Crystal & Symmetry & System & Functional & Remark & V/N [Å³ per atom] & measured \\
\hline
NiAs-type cobalt monoantimonide & P63/mmc, no. 194 & - & PET-OMAD-S (machine-learned potential) & - & 16 & volume = 16.79 Å³/atom (diffraction) \\
Cd2O6SrW & C2/m, no. 12 & - & PET-OMAD-S+D3(BJ) (machine-learned potential) & - & 13 & - \\
AlPd2Pt2 & C2/m, no. 12 & - & DFT-PBEsol & - & 15 & - \\
Ru3V2Zn & P4/mmm, no. 123 & - & OFR2 & - & 13 & - \\
dinickel germanide & P63/mmc, no. 194 & -1% (0001) biaxial strain & DFT (r2SCAN) & - & 11 & - \\
ReS8Sn2Ti & C2/m, no. 12 & - & DFT-PBEsol & - & 22 & - \\
AgZn2Zr3 & P4/mmm, no. 123 & - & DFT (LDA) & doubtful: it relaxed to a cell whose proportions differ from the given one's by over 8% & 18 & - \\
Ag3LiO2 & Amm2, no. 38 & - & r2SCAN+D3(BJ)-ATM & - & 14 & Ag3LiO2 (Ibam): volume = 14.10 Å³/atom (diffraction) \\
wurtzite BeS & P63mc & at 16 GPa & PET-OMat-S (machine-learned potential) & - & 13 & - \\
GeSe4Si3Ti4 & I-42m, no. 121 & - & DFT (r2SCAN) & - & 17 & - \\
geikielite (magnesium titanium trioxide) & - & - & hybrid DFT (HSE06) & - & 10 & volume = 10.25 Å³/atom (diffraction) \\
AuGaZr2 & Pmm2, no. 25 & - & PET-OMat-S (machine-learned potential) & - & 19 & - \\
B2 NiAl & Pm-3m & - & DFT-PBEsol & - & 12 & volume = 11.96 Å³/atom (diffraction) \\
Ni2Pt2V & C2/m, no. 12 & - & DFT (r2SCAN) & - & 13 & - \\
greenockite (cadmium monosulfide) & - & uniaxial strain ε = +1% along [1-100] & Stillinger-Weber (force field) & - & 25 & unstrained CdS (P63mc): volume = 25.12 Å³/atom (diffraction) \\
C2TiV2 & C2/m, no. 12 & - & HSE12s & - & 11 & - \\
AlLu & Pm-3m, no. 221 & - & optB86b-vdW & - & 21 & - \\
Ge3Sn & P-4m2 & - & optB88-vdW & - & 27 & - \\
Al4BAs3Sb2 & Cm & - & DFT (r2SCAN) & - & 23 & - \\
NaLiMg2I6 & Cm & - & r2SCAN+D3(BJ) & - & 36 & - \\
CGe3PbSi3 & R3m, no. 160 & - & GFN1-xTB (tight binding) & - & 22 & - \\
Cd2HgSe2Te & P3m1, no. 156 & - & Stillinger-Weber (force field) & - & 30 & - \\
AgInSe4Si & I-4, no. 82 & - & hybrid DFT (HSE06) & - & 26 & - \\
Ca2LuWO6 & C2/m & - & HISS & - & 13 & - \\